formula, symmetry, case, method, remark, result, lab value
Nb6Cr7, R-3m, "(10-11) surface, no spin", DFT (PBEsol), -, surface energy 3.16 J/m2, -
α-bismuth orthotantalate, -, -, r2SCAN meta-GGA, -, formation energy -2.43 eV/atom, -
Pb₃₁SbSe₃₂, "R3m, no. 160", -, r2SCAN+rVV10, -, calculated band gap 0.00 eV, -
NbMoC (101), "Fdd2, no. 43", -, the study of adsorption in HSE06+D4 (starting from r2SCAN's structures), on one of two sides that nearly tie, adsorption energy of H by HSE06+D4 -1.07 eV; adsorption energy of Cl by HSE06+D4 -2.55 eV; adsorption energy of H less that of Cl by HSE06+D4 1.48 eV, -
Sc₄GaTe, "Pnma, no. 62", -, r2SCAN+rVV10, -, volume 22.0 Å³/atom, -
ScMnPt₂, "I4/mmm, no. 139", -, r2SCAN meta-GGA, -, magnetic moment 1.15 μB/atom, -
cadmium orthosilicate, "Fddd, no. 70", nonmagnetic calculation, r2SCAN meta-GGA, -, calculated least direct gap 2.29 eV, -
MgNiGe₂O₆, "C2/c, no. 15", -, r2SCAN+U, -, density 4.98 g/cm³; energy above competing phases 13 meV/atom, -
Mg₂Zn₅, "P6/mmm, no. 191", nonmagnetic calculation, r2SCAN meta-GGA, -, volume 16.1 Å³/atom, -
BaAg₂F₄, "I4₁/a, no. 88", -, r2SCAN meta-GGA, -, magnetic moment 0.00 μB/atom, -
antiperovskite Nd₃PbN (210), "Pm-3m, no. 221", -, r2SCAN meta-GGA, -, surface energy 1.04 J/m2, -
PbMg₄₀Zn₇N₃₂ (121), "Imm2, no. 44", -, r2SCAN meta-GGA, may be polar, surface energy 1.30 J/m2, -
Sc₂PTe (10-17), "R-3m, no. 166", -, r2SCAN+rVV10, -, surface energy 0.96 J/m2, -
SrPd₂Zn₂, "I4/mmm, no. 139", -, r2SCAN+rVV10, -, bulk modulus 84 GPa, -
Lu₂ReIr₃, "P6₃/mmc, no. 194", -, r2SCAN meta-GGA, -, formation energy -0.78 eV/atom, -
Li2MnO2, P-3m1, -, r2SCAN+U, -, bulk modulus 115 GPa, -
Ca₂CdP₂, "Cmc2₁, no. 36", -, optB86b-vdW, -, density 3.65 g/cm³; energy above competing phases -39 meV/atom, -
CuNbO₃, "C2/m, no. 12", -, a fit to the RPA's screening (on r2SCAN's bands), -, inverse range of the screening 1.31 Å⁻¹, -
Rh2As, Fm-3m, -, r2SCAN meta-GGA, -, volume 15.4 Å³/atom, -
Mg₇HgZn₄O₁₂, "P3m1, no. 156", -, r2SCANh, -, calculated band gap 2.75 eV, -
KDyS₂, "P6₃/mmc, no. 194", -, r2SCAN meta-GGA, -, bulk modulus 47 GPa, -
Mg3BiSb, P3m1, (11-20) surface, RPBE, -, adsorption energy of H by RPBE 0.07 eV, -
Pd5Al6, P-3m1, -, r2SCAN meta-GGA, -, density 6.97 g/cm³; energy above competing phases 34 meV/atom; cohesive energy 4.66 eV/atom; states at Fermi level 0.29 per eV per atom, -
K3Zn2F7, I4/mmm, -, r2SCAN+rVV10, -, density 3.72 g/cm³; energy above competing phases -1 meV/atom; cohesive energy 3.93 eV/atom, -
Bi₂OS₂, "P4/nmm, no. 129", start: r²SCAN, GW (G₀W₀@r2SCAN), -, calculated band gap 1.36 eV, "optical gap 0.99 eV (from a Tauc plot that assumes a direct transition, at an unstated temperature, by diffuse reflectance, on a powder)"
InGeSe, "R-3m, no. 166", neutral missing In atom (VIn), r2SCAN+rVV10, -, change of the net moment by a vacancy 0.00 μB, -
CaThV₂O₈, "I-4m2, no. 119", -, r2SCAN+U, -, calculated band gap 3.47 eV, -
antiperovskite Ti₃InC, -, -, r2SCAN meta-GGA, -, shear modulus 98 GPa; Young's modulus 244 GPa, -
CaPtIn, "Pnma, no. 62", -, r2SCAN+rVV10, -, elongation of the equilibrium shape 1.05; flatness of the equilibrium shape 1.08; share of the equilibrium shape on its main form of face 21 %; mean surface energy of the equilibrium shape 1.11 J/m²; formation energy of a 5 nm particle -0.731 eV per atom; sphericity of the equilibrium shape 0.96, -
Li₆ZnPb, "R-3m, no. 166", -, r2SCAN+rVV10, 47% if the elements aren't told apart, share of the equilibrium shape on its main form of face 38 %, -
Ti3P-type Nb₃Si, "P4₂/n, no. 86", -, r2SCAN+rVV10, -, shear modulus 79 GPa; Young's modulus 209 GPa, -
InGeTe₃ (0001), "R-3, no. 148", -, r2SCAN meta-GGA, -, ionization potential 5.56 eV, -